First-principles data

Compound & Symmetry & experiment & Theory & Mean atomic volume [A^3/atom] \\
\hline
berlinite (aluminum phosphate) & - & volume 12.86 Å³/atom (diffraction) & DFT (PBEsol) & 13.2 \\
In7AlP8 & P-42m & - & DFT (PBE) & 25.6 \\
Sn$_{5}$ZnO$_{6}$ & P-3m1 & - & DFT (PBEsol) & 14.7 \\
NaCuH$_{2}$S$_{2}$ & C2 & - & DFT (PBE) & 21.0 \\